Simulation summary

- RbB2C6 (Amm2), keeping the CsB2C6 lattice: GGA-PBE calculated band gap Eg 0.00 eV
- RuTiSr2O6 (P4/mmm), pressurized to 4 GPa: HSE calculated band gap Eg 0.00 eV
- PbCd3Se4 (Amm2), keeping the Cd3PbS4 lattice: HSE (remark: doubtful: a control may not isolate what it is meant to, or may not be quite as described) calculated smallest valence-to-conduction band gap at the same k-point 1.256 eV
- TlAlAs2 (P4/mmm), at 3 GPa: GGA-PBEsol volume per atom 20.2 Å3/atom
- cubic TiBaO3 (Pm-3m): HSE03 calculated band gap Eg 3.03 eV; vs lab value: band gap = 3.41 eV (thermal gap from high-temperature equilibrium conductivity (above 600 C), conductivity minimum vs PO2)
- K2CdSe2O6 (R-3m): GGA-PBEsol static dielectric constant ε0 9.9
- rhombohedral AlBiO3 (R3c), -2% (0001) biaxial strain: CHGNet 0.3.0+D3(BJ) (machine-learned potential) volume per atom 10.8 Å3/atom
- HfSiO4 (F-43m), -2.4% biaxial strain in the (001) plane: GGA-PBEsol calculated smallest valence-to-conduction band gap at the same k-point 4.752 eV
- VMg4N4 (P-43m), (110) biaxial strain, ε∥ = +2.4%, ε⊥ = 0: LAK net magnetization 0.11 μB/atom
- BiSnSbSe4 (R3m): r2SCAN+rVV10 E_form -0.37 eV/atom
- Co3NiSi8 (R-3m): GFN1-xTB (tight binding) volume per atom 13.9 Å3/atom
- Al2CdMgSc2O8 (Pm): GGA-PBE calculated band gap Eg 2.96 eV
- bcc Ag: GGA-PBEsol volume per atom 16.8 Å3/atom; vs lab value: Ag (Fm-3m): volume = 17.05 Å³/atom (293 K, diffraction)
- ZnMg6S7 (R-3m), -2.25% (0001) biaxial strain: GGA-PBE strain energy 9.743 meV per atom, avg. in-plane stress (+ = tension) -4.057 GPa
- ZrNbO4 (P-4m2), -0.5% (110) biaxial strain: GGA-PBE volume per atom 11.1 Å3/atom
- Sn4Ga2Mn6Zr (P6/mmm): GGA-PBE volume per atom 16.7 Å3/atom